- Zr3Ni2RuGa3 (space group P-62m): DFT (r2SCAN) V/N 16.0 Å3/atom
- Rb2CuBrF6 (space group I4/mmm): DFT (r2SCAN) V/N 18.2 Å3/atom
- Sr2(OH)2BrCl (space group P3m1): DFT (r2SCAN) V/N 19.4 Å3/atom
- SrRhZn2 (space group R-3m): DFT (r2SCAN) V/N 21.7 Å3/atom
- YAlSe3 (space group Pm): r²SCAN+rVV10 V/N 27.5 Å3/atom
- Na2AgPS4 (space group Pmn21): DFT (r2SCAN) V/N 22.2 Å3/atom
- RbK2BiSe3 (space group P2_13): r²SCAN+rVV10 V/N 33.9 Å3/atom
- cerium tritelluride (space group Cmcm): r²SCAN+rVV10 V/N 31.3 Å3/atom; vs experimental value: CeTe3 (Ama2): volume = 31.13 Å³/atom (diffraction)
- InNbOCl4 (space group C2): r²SCAN+rVV10 V/N 23.6 Å3/atom
- Rh4Zn2SnSi (space group P4/mmm): DFT (r2SCAN) V/N 13.9 Å3/atom
- La2NCl (space group R-3m): DFT (r2SCAN) V/N 22.0 Å3/atom
- MgZr5P6 (space group C2/m): DFT (r2SCAN) V/N 18.6 Å3/atom
- YbNi2H6 (space group P6/mmm): DFT (r2SCAN) V/N 7.5 Å3/atom
- Pu3Co (space group Cmcm): DFT (r2SCAN) V/N 23.5 Å3/atom; vs experimental value: volume = 21.98 Å³/atom (diffraction)
- titanium azide trichloride (space group P-1): r²SCAN+rVV10 V/N 19.7 Å3/atom
- Ni6AsP (space group Amm2): DFT (r2SCAN) V/N 11.1 Å3/atom